Simulation summary

BaCuF₆Sn [C2, #5] by DFT (PBEsol) => volume per atom 18.0 A^3/atom
Pt3Ni2CuAl6 [Cmmm], -1.5% biaxial strain in the (001) plane by DFT (PBEsol) => volume per atom 13.3 A^3/atom
MoTe₂ [P6̄m2, #187], at p = 2 GPa by r²SCAN+rVV10 => volume per atom 25.3 A^3/atom [measured: MoTe2 (P63/mmc) at ambient pressure: volume = 24.96 Å³/atom (diffraction)]
AlCu₆GaSr₄ [Fmm2, #42] by PET-OMAD-S (machine-learned potential) => volume per atom 22.4 A^3/atom
GeO₄Zr [I4₁/amd, #141] by PBEsol+U => volume per atom 11.7 A^3/atom [measured: GeO4Zr (I41/a): volume = 10.41 Å³/atom (diffraction)]
α-O, at p = 3 GPa by rVV10 => volume per atom 13.5 A^3/atom
As₂Ba₃Ni₂O₁₂Sr [P4̄m2, #115] by CHGNet 0.3.0 (machine-learned potential) => volume per atom 12.8 A^3/atom
Y3CoTe [P21/m] by DFT (PBEsol) => volume per atom 24.8 A^3/atom